First-principles data

zircon-type holmium orthovanadate was studied in revTPSS, where its formation energy equals -3.0 eV/atom.
BaNd2ZnO5 [I4/mcm] was studied in RPBE, where its electronic permittivity equals 4.76.
Within revPBE, cubic SrTiO3 [Pm-3m] is found to have a bulk modulus of 160 GPa. When SrTiO3 (Pm-3m) is measured, the bulk modulus is 179 GPa.
beryllium (Be) [P6₃/mmc] was studied in r2SCAN+D3, where its elastic constant C33 equals 422 GPa, its elastic constant C44 equals 182 GPa and its elastic constant C66 equals 159 GPa. In the lab, it shows a C33 of 336 GPa (hexagonal, single crystal, 298 K, adiabatic), a C44 of 162.5 GPa (hcp, single crystal, 298 K) and a C66 of 135.3 GPa (hexagonal).
TiAu₂ [I4/mmm] was studied in optB86b-vdW, where its volume equals 17 Å³/atom. When it is measured, the volume is 16.74 Å³/atom (diffraction).
KNb3O8 [Cmcm] was studied in PBE, where its lattice constant a equals 3.817 Å, its lattice constant b equals 21.673 Å and its lattice constant c equals 9.077 Å. When it is measured, a = 3.799, b = 21.16, c = 8.903 Å (diffraction, on the paper's own axes).
Within HSE06+D3, beta-cadmium tellurite is found to have a computed least direct gap of 3.90 eV.
Within vdW-DF3-opt2, under hydrostatic pressure, 2H-SnS2 [P-3m1] is found to have a bulk modulus of 27 GPa. In experiments on it, the bulk modulus is 29 GPa (berndtite, single crystal, linear P-V fit to 5 GPa, static compression).
rutile osmium dioxide was studied in BLYP, where its net magnetic moment equals 0.0 μB/atom.
Within BEEF-vdW, Cd4As2I3 [Pa-3] is found to have a lattice constant a of 13.425 Å. Experiment gives it a = 12.993 Å (diffraction).
ScAu₂ [I4/mmm] was studied in HSE06, where its lattice constant a equals 3.553 Å and its lattice constant c equals 8.733 Å. Experiment gives it a = 3.508, c = 8.725 Å (MoSi2 type).
Within r2SCANh, HfAu [P4/nmm] is found to have a lattice constant a of 3.484 Å and a lattice constant c of 6.345 Å. When it is measured, a = 3.46 Å (TiCu type (B11)).